DFT-PBEsol gives a neutral In interstitial in La2Rh4InSn3 (P-4m2) (30-atom cell, from the pure elements) a ΔEf of 1.45 eV.
BEEF-vdW gives CoNiIn12 (I4/mmm) (remark: doubtful: it includes the strain energy of another functional's geometry) an energy relative to the composition-weighted average of NiIn6 and CoIn6 in their P4/mmm forms of 0.374 meV/atom.
DFT-HSE06 gives the (10-10) surface of Zr3IrNi2Zn3 (P-62m) (12.2 Å film) an electron work function of 3.79 eV.
DFT-r2SCAN predicts that a neutral native Fe interstitial (Fe_i) in PtFeZr2Sb2 (I-42d) (24-site supercell, all Δμ = 0 relative to the elemental phases) (remark: doubtful) has a ΔEf of 1.99 eV.
PET-OMAD-S (machine-learned potential) predicts that GaY5Se4 (I4/m) has an elastic stiffness constant C44 of 23.13 GPa, a highest Γ-point phonon frequency of the simulation cell of 207.0 cm-1, a ν (Hill average) of 0.281, a longitudinal sound velocity vl (polycrystalline) of 4.602 km s⁻¹, a transverse elastic wave velocity in the polycrystal of 2.538 km s⁻¹ and an elastic Debye temperature θD of 294.3 K.
DFT-PBEsol gives As at the Se position (AsSe) in ordered CdSe0.125Te0.875 (P3m1) (sublattice concentration 1/4) a theoretical maximum bandgap in the neighbourhood of the Fermi energy of 0.528 eV and a theoretical E_gap (HOMO-LUMO) of 0.000 eV.
MS1 gives the (010) surface of HfTiNi2 (P21/m) (5.9 Å film) (remark: doubtful: it includes the strain energy of another functional's geometry) a surface energy per unit area of 2.31 J/m2.
SG4 predicts that a neutral Si-site vacancy (VSi) in La2Mg6Si3 (P31m) (66-site supercell, all Δμ = 0 relative to the elemental phases) (remark: doubtful: it includes the strain energy of another functional's geometry) has a ΔEf of 1.87 eV.
PET-OMat-S (machine-learned potential) gives Mn4Co3Ni (I4/mmm) a lowest zone-center optical phonon frequency (negative if imaginary) of 185.1 cm-1.
DD-r2SCANH gives P at the N position (PN) (site 2 of 4) in Al3GaIn2N6 (R3) (sublattice concentration 1/24) a theoretical maximum bandgap in the neighbourhood of the Fermi energy of 2.839 eV and a theoretical E_gap (HOMO-LUMO) of 2.839 eV.
DFT-PBEsol gives a (100) slab of NiRb3O2 (approx. thickness 9 Å, Cs instead of the outermost Rb) (remark: doubtful) an electron work function of 1.53 eV.
DFT-PBEsol predicts that the (110) face of RuW2Ta3 (P4/mmm) (film 6.8 angstroms in thickness) has a theoretical Eg of 0.00 eV.
Measurements on bulk Li2ZrO3 (C2/c) find a smallest direct gap of 5.5 eV (powder, UV-vis diffuse reflectance). DFT-PBEsol gives the (010) surface of Li2ZrO3 (Cmmm) (4.7 Å film) a theoretical minimum direct band gap of 4.052 eV.
HISS predicts that the (110) face of Ir2HfSc (P4/mmm) (film 11.0 angstroms in thickness) has an electron work function of 4.41 eV.
PET-OMat-S (machine-learned potential) gives Y substituting for Hf in half-Heusler HfIrSb (F-43m) (1 in 16) a ΔE_sub of -0.16 eV.
Experiment gives bulk PtLa (Cmcm) a band gap of 0 eV (a metal, no gap). DFT-r2SCAN predicts that the (100) face of PtLa (Cmcm) (film 3.9 angstroms in thickness) has a theoretical Eg of 0.00 eV.
DFT (LDA) gives Ge at the Sn position (GeSn) (5-fold site) in Sn3InAg4Ba2 (C222) (sublattice concentration 1/9) (remark: doubtful: it includes the strain energy of another functional's geometry) a ΔE_sub of 0.09 eV.
DFT-r2SCAN predicts that Cd3Se2Te (Fdd2) has a cell volume per atom of 30.8 Å^3/atom.
optB88-vdW predicts that the (11-20) surface of Ga4AlP3As2 (R3m) (7.8 Å film) has an E_vac − E_VBM of 5.48 eV.
r2SCAN+rVV10 predicts that BiLaO2Br2 (P4mm) has an onset energy of strong light absorption (abs. coeff. 10/μm) of 4.014 eV, a reflectance at 589 nm of 17.48 %, a real refractive index (589 nm) of 2.437, a k (589 nm) of 0.000, a real refractive index (193 nm) of 2.170 and a k (193 nm) of 1.898.
DFT-PBEsol predicts that Rh at the Sr position (RhSr) in cubic perovskite FeSrO3 (Pm-3m) (sublattice concentration 1/7) has a ΔE_sub of 7.31 eV.
DFT-r2SCAN gives a sheet of HfSn2S2Se4 an E_vac − E_VBM of 6.24 eV.
DFT-PBEsol gives the (101) face of Ru2CsAs2 (I4/mmm) (film 7.7 angstroms in thickness) a density of states within about 0.2 eV of the Fermi energy of 0.762 states/eV per atom.
DFT-r2SCAN gives the (100) face of Ni12Co5Fe (Cmmm) (film 10.4 angstroms in thickness) a mean nearest-neighbour distance of 2.428 Å, a film thickness (nucleus to nucleus) of 8.869 Å and a shortest nearest-neighbor distance of 2.408 Å.
PET-OMAD-S (machine-learned potential) predicts that Zn5Pd4Rh (P4/mmm) has an elastic stiffness constant C11 of 160.1 GPa, an elastic stiffness constant C12 of 164.6 GPa, an elastic stiffness constant C13 of 141.1 GPa, an elastic stiffness constant C33 of 194.4 GPa and an elastic stiffness constant C44 of 87.52 GPa.
DFT-PBEsol predicts that the (10-10) face of AlZn2Pd6La3 (P-3m1) (film 9.8 angstroms in thickness) has an electron work function of 3.54 eV.
SCAN+rVV10 gives a neutral Ga-site vacancy (VGa) (site 2 of 3) in AlGa3In2Sb6 (Pm) (24-site supercell, all Δμ = 0 relative to the elemental phases) (remark: doubtful: it includes the strain energy of another functional's geometry) a ΔEf of 2.30 eV.
vdW-DF-cx predicts that ordered Cs0.375Na0.625Te (Cm) (remark: doubtful: the cells may differ in a second way, such as a distortion that only some of them made, so their differences needn't come from the stated change) has a theoretical Eg of 0.57 eV.
HSE06+SOC gives the (0001) face of AmCl3 (P63/m) (film 4.1 angstroms in thickness) a highest spin moment of any atom of 5.374 μB and a maximum magnitude of the site-projected orbital moment of 2.259 μB.
r2SCAN+D3(BJ)-ATM predicts that a nanosheet of PtSnHfSe6 (Cm) (2 ML) has a conduction band minimum below the vacuum level of 4.84 eV.
WC gives the (010) face of Ga5P2AsSb2 (Imm2) (film 8.1 angstroms in thickness) a theoretical minimum direct band gap of 0.575 eV.
PBEsol+DMFT gives Hf substituting for Cr in L12 CrPt3 (Pm-3m) (1 in 8) a largest paramagnetic-state d-shell local moment at long times of 3.625 μB and a maximum equal-time d-shell moment of 3.840 μB.